Task: estimate the GGA-PBEsol result for Ta3Ga2 (P4/mbm).
Answer: D_calc 13.85 g/cm3, average nearest-neighbor distance 2.560 Å, lattice constant a 6.858 Å, unit-cell edge length c 3.480 Å and first-shell ⟨d⟩ at the Ta site 2.815 Å

Q: What does GGA-PBEsol give for Pb₅CdTe₆ (C2/m)?
A: The lattice constant a is 7.793 Å, the unit-cell edge length b is 13.51 Å, the unit-cell edge length c is 7.818 Å, the D_calc is 8.193 g/cm3, the average nearest-neighbor distance is 3.114 Å and the cell angle beta (conventional cell) is 109.5 degrees.

Q: What does GFN1-xTB (tight binding) give for ordered In₀.₅Al₀.₅P (P4̄m2) ((001)-plane biaxial strain: +1%)?
A: The strain energy is 1.204 meV/atom and the half-trace of the in-plane stress tensor (compression negative) is 0.797 GPa.

Task: estimate the GGA-PBEsol result for a sheet of Ga2TeSe (-0.5% biaxial strain in its plane) (remark: doubtful).
Answer: VBM depth below vacuum 5.29 eV

Q: What does r2SCAN meta-GGA give for Ge₃TiO₈ (C2/m)?
A: The D_calc is 5.655 g/cm3, the average nearest-neighbor distance is 1.892 Å, the lattice constant a is 8.914 Å, the unit-cell edge length b is 5.815 Å, the unit-cell edge length c is 4.461 Å and the cell angle beta (conventional cell) is 90.24 degrees.

Q: What does r2SCAN meta-GGA give for Ca3FeGaO6 (R-3c)?
A: The magnetic moment is 0.00 Bohr magnetons per atom.

Task: estimate the r2SCAN meta-GGA result for SrGeVO4 (Pnma).
Answer: maximum site-projected spin moment 2.620 μB

Task: estimate the r2SCAN meta-GGA result for ilmenite-type lithium tantalate.
Answer: cell volume per atom 11.2 Å³/atom
In the lab, LiTaO3 (R3c) shows a volume of 10.57 Å³/atom (293 K, diffraction).

Q: What does AM05 give for zinc telluride?
A: The calculated bandgap energy is 1.06 eV.
Experimentally, it has a band gap of 2.28 eV (cubic, 300 K, direct).

Task: estimate the rev-vdW-DF2 result for Cs₂CdSnBr₂Cl₄ (I4/mmm).
Answer: calculated minimum direct band gap 2.401 eV

Q: What does r2SCAN+D3(BJ) give for germanium carbide (P6₃/mmc) (at a pressure of 2 GPa)?
A: The cell volume per atom is 15.3 Å³/atom.

Task: estimate the GGA-PBE result for V₂WMoTe₈ (P3m1) ((0001)-plane biaxial strain: -0.5%).
Answer: magnetic moment 0.15 Bohr magnetons per atom